DFT results

eta-AuSn4 (Ccce), +1.6% biaxial strain in the (010) plane by r2SCAN meta-GGA → unit-cell edge length a 6.594 angstrom, cell length b 11.78 angstrom, c-axis length 6.638 angstrom, density 8.654 g/cm³, average nearest-neighbor distance 2.906 angstrom, shortest bond length from Sn to its first coordination sphere 2.906 angstrom; vs experimental value: AuSn4 (Ccce): a = 6.516 Å (298 K, Bond X-ray diffractometry, on the paper's own axes); unstrained AuSn4 (Aea2): density = 8.931 g/cm³ (297.8 K, specific gravity of alloy at this composition)
I2OSr2 (No. 72), biaxially strained by +1% in the (100) plane by r2SCAN meta-GGA → unit-cell edge length a 7.429 angstrom, cell length b 13.22 angstrom, c-axis length 6.575 angstrom, density 4.578 g/cm³, average nearest-neighbor distance 2.806 angstrom, shortest bond length from O to its first coordination sphere 2.385 angstrom; vs experimental value: I2OSr2 (Ibam): a = 7.412, b = 12.955, c = 6.475 Å (173 K, diffraction, on the paper's own axes)
beta-silicon nitride (No. 176), +2% [0001] uniaxial strain by r2SCAN meta-GGA → unit-cell edge length a 7.578 angstrom, c-axis length 2.964 angstrom, density 3.161 g/cm³, average nearest-neighbor distance 1.732 angstrom, shortest bond length from Si to its first coordination sphere 1.729 angstrom, maximum distance from Si to its first-shell neighbors 1.751 angstrom; vs experimental value: unstrained Si3N4 (β, P63/m): a = 7.606 Å, density = 3.19 g/cm³ (x-ray diffraction)
Au2Rb2SeTe (No. 38) by HSE06 hybrid DFT → unit-cell edge length a 7.379 angstrom, cell length b 7.151 angstrom, c-axis length 8.536 angstrom, density 5.689 g/cm³, average nearest-neighbor distance 2.845 angstrom, mean Te–neighbor distance (2 nearest neighbors) 2.591 angstrom
AuInTe4 (No. 12), biaxially strained by -3% in the (001) plane by DFT (PBEsol) → unit-cell edge length a 12.52 angstrom, cell length b 4.093 angstrom, average nearest-neighbor distance 2.789 angstrom
AlCaGa3 (No. 107) by r2SCAN meta-GGA → unit-cell edge length a 4.344 angstrom, c-axis length 10.71 angstrom, density 4.539 g/cm³, average nearest-neighbor distance 2.687 angstrom, shortest bond length from Ga to its first coordination sphere 2.482 angstrom, maximum distance from Ga to its first-shell neighbors 2.611 angstrom
Ta2NbIr (Fm-3m) by r2SCAN meta-GGA → unit-cell edge length a 6.437 angstrom, density 16.11 g/cm³, average nearest-neighbor distance 2.787 angstrom
CaCuPd (No. 74) by r2SCAN meta-GGA → unit-cell edge length a 5.101 angstrom, cell length b 5.570 angstrom, c-axis length 7.471 angstrom, density 6.573 g/cm³, average nearest-neighbor distance 2.751 angstrom
Ag2Al2SeS3 (C2) by HSE06 hybrid DFT → unit-cell edge length a 11.96 angstrom, cell length b 5.768 angstrom, c-axis length 5.852 angstrom, density 4.160 g/cm³, average nearest-neighbor distance 2.355 angstrom, cell angle beta (conventional cell) 118.4 deg
Au4SbSn (No. 99) by r2SCAN meta-GGA → unit-cell edge length a 4.306 angstrom, c-axis length 6.743 angstrom, density 13.66 g/cm³, average nearest-neighbor distance 2.778 angstrom, mean Au–neighbor distance (9 nearest neighbors) 2.954 angstrom
HfCuSn (P63mc), -1% uniaxial strain along [1-100] by r2SCAN meta-GGA → unit-cell edge length a 4.416 angstrom, c-axis length 6.452 angstrom, density 10.92 g/cm³, average nearest-neighbor distance 2.660 angstrom, shortest bond length from Sn to its first coordination sphere 2.590 angstrom, maximum distance from Sn to its first-shell neighbors 3.052 angstrom; vs experimental value: unstrained HfCuSn (P63mc): a = 4.437, c = 6.387 Å (polycrystal, powder X-ray diffraction)
Ga2SeTe2 (Imm2) by r2SCAN meta-GGA → unit-cell edge length a 4.147 angstrom, cell length b 12.22 angstrom, c-axis length 5.971 angstrom, density 5.200 g/cm³, average nearest-neighbor distance 2.473 angstrom, shortest bond length from Te to its first coordination sphere 2.649 angstrom